Crystal, Symmetry, Functional, Remark, Compression modulus [GPa], observed
PtSi4P4, "P1, no. 1", DFT (PBEsol), -, 100, -
La2AuGe, "Fm-3m, no. 225", PET-OMat-S (machine-learned potential), -, 60, -
Zn5S4Te, I-4, Stillinger-Weber (force field), -, 78, -
LaAg3Zn2, "P6_3/mmc, no. 194", PET-OMAD-S (machine-learned potential), -, 75, -
CdZn2SSe2, I-4m2, PET-MAD-S 1.6+D3(BJ) (machine-learned potential), -, 63, -
VTeSe4, C2/m, rVV10, -, 36, -
Sc2CF2 MXene, -, PET-MAD-S 1.6+D3(BJ) (machine-learned potential), -, 73, -
SrPbTe2, "P-31m, no. 162", DFT (PBEsol), -, 39, -
CsRb3Gd4Se8, "R-3m, no. 166", r2SCAN meta-GGA, -, 38, -
HfZr3Pt4Al2Bi2, C2, PET-MAD-S 1.6 (machine-learned potential), -, 129, -
Ga4Se3S, "Cm, no. 8", r²SCAN+D3(BJ), -, 32, -
Fe3Co2Ni7, "C2, no. 5", MEAM (force field), -, 196, -
Zr2TiV6Mn3, "Immm, no. 71", DFT (PBEsol), -, 180, -
Ir3Rh3TiAl, "Fmmm, no. 69", DFT (PBEsol), -, 283, -
CuAl2Se4, "I-42m, no. 121", DFT (PBEsol), -, 43, -
Ti3MoIr2, "Cmmm, no. 65", PET-MAD-S 1.6 (machine-learned potential), -, 186, -
Ni2Sn3, R-3c, DFT-LDA, doubtful: the cell is unstable against strain in DFT, 106, -
NbW5Mo4, "P4/mmm, no. 123", DFT (PBEsol), -, 294, -
Nb2Mo2CN3, "P2/m, no. 10", DFT (PBEsol), -, 356, -
elpasolite K2LiAlH6, -, SevenNet-0+D3(BJ) (machine-learned potential), -, 37, -
Mg2Au3Ag4, "C2/m, no. 12", DFT (PBEsol), -, 116, -
Ti2Pd2Ag, "P4/mbm, no. 127", MACE-MPA-0 (machine-learned potential), -, 124, -
CaPtAl, "Pbcm, no. 57", DFT (PBEsol), -, 78, -
Mo3Ni, "Pm-3n, no. 223", DFT (PBEsol), -, 270, -
cubic perovskite BaSnO3, -, HSE06 hybrid DFT, -, 157, "bulk modulus 178 GPa (cubic perovskite, powder, high-pressure x-ray diffraction)"
BaAu2SiS3Se, P1, PET-MAD-S 1.6 (machine-learned potential), -, 34, -
Li2TiF6, "P-31m, no. 162", DFT-LDA, -, 81, -
In4Al3N7, "I-4m2, no. 119", PET-OMat-S (machine-learned potential), -, 146, -
Ba2Sr2Bi2S, "I4/mmm, no. 139", PET-OMat-S (machine-learned potential), -, 29, -
SrMgHfPt2, "I-4m2, no. 119", PET-OMAD-S (machine-learned potential), -, 92, -
Nb4CuGaC2, "P-6m2, no. 187", DFT (PBEsol), -, 195, -
LaZn2GeN, Cmcm, PET-OMAD-S (machine-learned potential), -, 92, -